TiCu2Al3 (Pm) by DFT-PBEsol → lowest zone-centre optic mode frequency (negative when imaginary) 108.7 cm⁻¹, EPC constant λ 0.274, average distance an electron travels between collisions at 300 K 10.24 nm
FePdPt2 (P4/mmm), uniaxial strain ε = +0.75% along [110] by LDA+SOC → magnetic moment per atom 1.01 μB/atom
CaMgPd2O6 (Amm2) by DFT-HSE06 → ΔEf -1.34 eV atom⁻¹
NbTa2Mo (Fm-3m) by PET-MAD-S 1.6 (machine-learned potential) (remark: without LO-TO splitting) → highest optical phonon frequency at Γ 185 cm⁻¹
Fr2RhF5 (P4/mmm), -3% biaxial strain in the (001) plane, other dimensions held by DFT-r2SCAN → calculated smallest direct gap 0.776 eV
BaCu2HfS4 (I222) by AM05 → calculated band gap Eg 1.26 eV
Sn2O3 (tin sesquioxide) (R-3), (0001)-plane biaxial strain: +1.2% by MVS → calculated band gap Eg 2.55 eV
BaGeO3 (barium germanate) (R-3), (11-20)-plane biaxial strain: +1% by DFT-PBEsol → static dielectric constant 16.0
Sr3CaO4 (Pm-3m) by DFT (LDA) → V/N 15.5 Å³ per atom
CdIn4P4Se (R3m), +2.4% [1-100]/[11-20] shear strain by r²SCAN+D3(BJ)-ATM → calculated smallest direct gap 0.842 eV
MgCd2ZnTe4 (R3m) by M06-2X → calculated band gap Eg 4.23 eV
Nb7Mo (P4/mmm) by DFT-PBEsol → V/N 17.2 Å³ per atom
Pd5In (P-62m), using the Ag5In cell parameters by DFT-PBEsol → ρ0λ along c 16.21 10⁻¹⁶ Ω m²
Ta2Nb5 (I4/mmm) by DFT-HSE06 → density of electronic states g(E) within roughly 0.2 eV on either side of the Fermi level 1.210 states/eV per atom
KAgCl2 (R-3m) by DFT-PBEsol → V/N 36.9 Å³ per atom
Cs2PbBr2ClI (I4mm) by PET-OMAD-S (machine-learned potential) → V/N 44.3 Å³ per atom
hexagonal hafnium diboride, (10-10)-plane biaxial strain: +0.75% by DFT-HSE06 → lowest zone-centre optic mode frequency (negative when imaginary) 442.8 cm⁻¹
Ca2RhAgGa (Imm2) by MACE-MPA-0 (machine-learned potential) → ΔEf -0.51 eV atom⁻¹
CuCrO2 (cuprous chromite) (Cmcm) by optB86b-vdW+U+SOC → largest single-site spin moment (m_max) 2.849 μB, highest atom-resolved orbital moment mL in absolute value 0.034 μB [experiment: CuCrO2 (R-3m): ordered moment 2.8 μB (single crystal, for Cr, 5 K, neutron diffraction)]
Hf2Ta3Pt (R-3m), on the lattice of Hf2V3Pt by DFT-HSE06 → density of electronic states g(E) within roughly 0.2 eV on either side of the Fermi level 0.437 states/eV per atom
HfPtSSe3 (Pm) by HSE06+D3(BJ) → ΔEf -0.97 eV atom⁻¹
Mn2Co3Tl (Cmmm) by DFT-HSE06 (remark: doubtful: it relaxed to a cell whose proportions differ from the given one's by over 8%; without LO-TO splitting) → highest optical phonon frequency at Γ 233 cm⁻¹
KBiSe2 (R3m), at a pressure of 3 GPa by DFT-PBEsol (remark: without LO-TO splitting) → highest optical phonon frequency at Γ 172 cm⁻¹
Cu2SiS3 (Imm2), (010)-plane biaxial strain: -1.5% by DD-PBE0 → calculated band gap Eg 1.22 eV [experiment: unstrained Cu2SiS3 (Cc): band gap 2.56 eV (powder)]
LaRuSi (P4/nmm) by vdW-DF-cx → calculated band gap Eg 0.00 eV
Ga6P3As2Sb (P-4m2) by DFT-HSE06 → calculated band gap Eg 1.39 eV
MgCdO2 (I-42d) by DFT-PBEsol → lowest zone-centre optic mode frequency (negative when imaginary) 96.48 cm⁻¹
Cs2SeI4 (I4/mmm), (001)-plane biaxial strain: -1.2% by DFT-HSE06 → V/N 53.3 Å³ per atom
Bi2ScAlO6 (R3) by DFT-HSE06 → calculated band gap Eg 4.28 eV
LaIrCu (Imma) by DFT-HSE06 → ΔEf -0.50 eV atom⁻¹
V2MoRh (Fm-3m) by vdW-DF2 → V/N 15.1 Å³ per atom
MgTe (R-3m), -2% uniaxial strain along [11-20] by rev-vdW-DF2 → lowest zone-centre optic mode frequency (negative when imaginary) 59.45 cm⁻¹, isotropic average of the lattice thermal conductivity tensor at 300 K 5.338 W m-1 K-1, lattice thermal conductivity perpendicular to the c axis at 300 K 7.304 W m-1 K-1, c-axis component of the lattice thermal conductivity tensor at 300 K 1.406 W m-1 K-1, Tr(κL)/3 at 300 K with zero isotopic mass variance 5.468 W m-1 K-1